Computed values

We ran r2SCAN on SmBi3O6 [P21/c] (remark: 4f moments left out) and found that its magnetization M is 0.00 μ_B/atom. When SbSiTe₃ [R-3] is calculated with G0W0 with spin-orbit coupling, the calculated band gap is 0.61 eV. When it is measured, the band gap is 0.6 eV (powder, optical absorption edge). When GaVO$_4$ [I-4] is calculated with HSE06, the calculated band gap is 5.01 eV. When Ca$_5$Ti$_2$N$_6$ [C2/c] is calculated with HSE06, the calculated smallest direct gap is 2.81 eV. When the (21-30) facet of Cs$_2$PdC$_2$ [P-3m1] is calculated with r2SCAN, the surface energy per unit area is 0.30 J/m2. We ran HSE06 on Ta2O5 [Pmmn] and found that its calculated band gap is 3.91 eV. In experiments on Ta2O5 (phase not stated), the band gap is 4.2 eV (300 K). When the C interstitial in FeSi-type CoSi is calculated with r2SCAN, the single-atom carbon binding energy in the host is -4.47 eV, the lattice volume expansion due to a single carbon interstitial is 11.1 Å3 and the change in total magnetic moment of the cell on adding one C atom is 0.00 μ_B. We ran r2SCAN on CaNi$_2$Si$_2$ [I4/mmm] and found that its average volume per atom is 15.1 Å^3/atom.